Simulation summary

PET-OMAD-S (machine-learned potential) run on Y3Zn2CdIn6 (space group No. 12), +1% uniaxial deformation along [010] finished: volume = 22.4 Å³/atom
r2SCAN+SOC run on ordered Si0.5Ge0.5 (space group No. 186) finished: volume = 21.3 Å³/atom
SOGGA run on SrPd2P2 (space group I4/mmm) finished: volume = 16.9 Å³/atom; vs experiment: volume = 17.48 Å³/atom (diffraction)
r²SCAN run on HfSnO4 (space group No. 30) finished: volume = 12.1 Å³/atom
r²SCAN run on Pt4Si (space group No. 87) finished: volume = 15.2 Å³/atom
MACE-MPA-0 (machine-learned potential) run on HfSiO4 (space group No. 141) finished: volume = 11.0 Å³/atom; vs experiment: volume = 10.73 Å³/atom (diffraction)
HSE06+D3(BJ) run on VS2 (space group No. 166), +1.6% (0001) biaxial strain finished: volume = 16.4 Å³/atom
PET-OMAD-S (machine-learned potential) run on B19 VPt finished: volume = 13.8 Å³/atom; vs experiment: VPt (P4/mmm): volume = 14.08 Å³/atom (diffraction)
optPBE-vdW run on V2Co3Al (space group P4/mmm) finished: volume = 12.1 Å³/atom
r²SCAN run on Pd3MgIn2 (space group No. 164) finished: volume = 16.9 Å³/atom
HSE06 run on SnO2 (space group No. 182) finished: volume = 24.7 Å³/atom; vs experiment: SnO2 (P42/mnm): volume = 11.97 Å³/atom (diffraction)
PBEsol run on BaAsO3 (space group No. 160) finished: volume = 17.3 Å³/atom
PBEsol run on HgGa4P4Te (space group No. 160) finished: volume = 22.4 Å³/atom
MACE-MPA-0 (machine-learned potential) run on ordered MgSe0.25Te0.75 (space group No. 160), -2.4% (0001) biaxial strain finished: volume = 31.4 Å³/atom
r²SCAN run on Ag2HgSiSe2Te2 (space group Fmm2) finished: volume = 28.8 Å³/atom
r²SCAN run on Mg3Zn2S3Se2 (space group No. 160), -1.5% uniaxial deformation along [1-100] finished: volume = 22.6 Å³/atom